Simulation summary

WC predicts that SiO2 in P1, #1 has an average electron effective mass of 1.45 m0. When SiO2 (amorphous) is measured, the electron mass is 0.5 m_e (film, tunnelling effective mass, thermally grown thin oxide, Fowler-Nordheim tunnelling).
DFT-PBEsol gives a neutral aluminum vacancy defect in AlTiN in I-4m2, #119 (supercell size: 30 atoms) (remark: doubtful: the average over energy may be far from the value at the Fermi level itself, and can even change the other way) an average DOS within approximately ±0.4 eV of the Fermi level of 0.604 states/eV per atom.
DFT (r2SCAN) gives indium-site tin (site 3 of 4) in AlIn4ScN6 in P3m1, #156 (1 of 16 replaced) a cell parameter a of 3.466 Å, a lattice constant c of 16.80 Å, a mean dopant–neighbour distance over the 4 closest atoms of 2.085 Å and a volume change per atom of 0.287 %.
v2-sregTM gives aluminum-site beryllium in Al12W in Im-3, #204 (8.33% Be substitution) an average DOS within approximately ±0.4 eV of the Fermi level of 0.419 states/eV per atom.
hybrid DFT (HSE06) predicts that NbFePb2O6 in Fm-3m, #225 has a density ρ of 8.619 g/cm^3, a mean distance to the closest neighbouring atom of 2.148 Å, a cell parameter a of 7.979 Å and an average distance d_avg from Pb to the 12 nearest atoms of 2.821 Å. Experimentally, PbNb0.5Fe0.5O3 (alloy, rhombohedral perovskite, R3m) has a density of 8.47 g/cm³ (ceramic, 298 K, X-ray density, X-ray diffraction).
hybrid DFT (HSE06) predicts that Ni2PtCo in I4/mmm, #139 has a theoretical VBM–CBM gap of 0.00 eV.
HSEsol gives SnGeSi6 in P-42m, #111 a theoretical VBM–CBM gap of 0.60 eV.
PET-OMAD-S (machine-learned potential) predicts that HgTl2GeTe4 in I-42m, #121 has a volume of 30.2 A^3/atom. Experimentally, HgTl2GeTe4 (I-42m) has a volume of 30.85 Å³/atom (175 K, diffraction).
DFT (LDA) predicts that a neutral S vacancy in UAsS in P4/nmm (24-atom cell, from the pure elements) has a formation enthalpy of 5.08 eV.
hybrid DFT (HSE06) gives the (100) surface of V2AgO6 in P-1 (13.8 Å film) (remark: doubtful) an EA of 6.20 eV.
DFT (r2SCAN) gives InCu2Ba(11-20) surface in R-3m, #166 (6.7 Å thick) a surface formation energy of 0.82 J/m2.
HSEsol predicts that cobalt-site antimony in CoPtO2 in R-3m, #166 (1 of 7 replaced) has an average DOS within approximately ±0.4 eV of the Fermi level of 0.326 states/eV per atom.
r²SCAN+D3(BJ)-ATM+SOC predicts that V2CSn MAX phase(11-20) surface (6.2 Å thick) has an average DOS within approximately ±0.2 eV of the Fermi level of 0.805 states/eV per atom.
r²SCAN+D3(BJ)-ATM predicts that aluminum-site zinc (site 6 of 10) in Al5Ag3 in P3m1, #156 (3.33% Zn substitution) (remark: doubtful: differences from other cells or methods may come from unequal k-meshes, smearings or other settings) has an average DOS within approximately ±0.4 eV of the Fermi level of 0.333 states/eV per atom.
HSE06+D3(BJ) predicts that Sb substituting for Te (next to 2 Ga and 1 In) in In4Ga2Te3Se3 in Cm (1 in 9) has a theoretical width of the largest electronic gap close to E_F of 0.601 eV and a theoretical gap between the highest occupied and lowest unoccupied levels of 0.000 eV.
DFT-PBEsol predicts that CuZr2Si4 in Cmcm, #63 has an average DOS within approximately ±0.4 eV of the Fermi level of 0.281 states/eV per atom.
DFT-PBEsol predicts that AlTi(010) surface in Pmma, #51 (17.4 Å thick) has an average DOS within approximately ±0.2 eV of the Fermi level of 1.075 states/eV per atom.
DFT (r2SCAN) predicts that a neutral indium vacancy defect (site 1 of 6) in AlIn6As4Sb3 in R3m, #160 (pure-element reservoirs, 42-atom supercell) has a formation enthalpy of 2.45 eV.
DFT (r2SCAN) predicts that vanadium-site lutetium in B2 RuV in Pm-3m, #221 (12.5% Lu substitution) has an average DOS within approximately ±0.4 eV of the Fermi level of 0.904 states/eV per atom.
PET-MAD-S 1.6 (machine-learned potential) predicts that Sn2Ge2SeTe3 in Cm has a volume of 29.5 A^3/atom.
rev-vdW-DF2 gives In6GaAlN6As2 in Cm, #8 a heat of formation of -0.08 eV atom⁻¹.
HSEsol predicts that MnP-type NiSi(001) surface (11.0 Å thick) has a theoretical VBM–CBM gap of 0.00 eV. Measurements on bulk NiSi (Pnma) find a band gap of 0 eV (a metal, no gap).
DFT (r2SCAN) gives Al3RuTi2(10-10) surface in P6_3/mmc, #194 (13.2 Å thick) a mean distance to the closest neighbouring atom of 2.632 Å, a slab thickness between the outermost nuclei of 12.07 Å and a closest atom–atom distance of 2.482 Å.
DFT-PBEsol gives a (001)-oriented film of NiRuSi (thickness t ≈ 10 Å (ordered-cell indices), Ir substitution at the outermost Ni sites) an average DOS within approximately ±0.2 eV of the Fermi level of 0.913 states/eV per atom.